Simulation summary

Q: What does BEEF-vdW give for orthopyroxene MnGeO₃ (remark: in its own antiferromagnetic order)?
A: The net magnetic moment μ is 0.00 Bohr magnetons per atom.

Task: estimate the HSE06+D3 result for CsCl-type FeTi.
Answer: net magnetic moment μ 0.30 Bohr magnetons per atom

Q: What does vdW-DF3-opt2 give for spinel Cr₂CdSe₄ in Fd3̄m, No. 227?
A: The net magnetic moment μ is 0.86 Bohr magnetons per atom.
In experiments on it, the saturation moment per atom is 0.771 μB (spinel, 4 K).

Q: What does rev-vdW-DF2 give for ScGdO₃ in Pnma, No. 62 (remark: in its own antiferromagnetic order)?
A: The net magnetic moment μ is 0.00 Bohr magnetons per atom.

Q: What does HSE06+D3 give for TiB in Pnma, No. 62?
A: The net magnetic moment μ is 0.00 Bohr magnetons per atom.

Task: estimate the optB86b-vdW result for Magnéli phase V₅O₉.
Answer: net magnetic moment μ 0.50 Bohr magnetons per atom

Q: What does PBEsol give for Au₂Zr in I4/mmm, No. 139?
A: The net magnetic moment μ is 0.00 Bohr magnetons per atom.

Task: estimate the LAK result for pyrite FeS₂ (remark: in its own antiferromagnetic order).
Answer: net magnetic moment μ 0.00 Bohr magnetons per atom

Q: What does revPBE give for CuCaP₂O₇ in P2₁/c, No. 14 (remark: in its own antiferromagnetic order)?
A: The net magnetic moment μ is 0.00 Bohr magnetons per atom.

Task: estimate the optB86b-vdW result for Heusler Mn2VGa in Fm-3m.
Answer: net magnetic moment μ 0.49 Bohr magnetons per atom
Experimentally, it has a saturation moment per atom of 0.47 μB (polycrystal, 5 K, magnetometry).

Q: What does r²SCAN+D4 give for CdCl2-type NiI₂ in R3̄m, No. 166 (remark: in its own antiferromagnetic order)?
A: The net magnetic moment μ is 0.00 Bohr magnetons per atom.

Q: What does HSEsol give for perovskite Ni₃MgC?
A: The net magnetic moment μ is 0.17 Bohr magnetons per atom.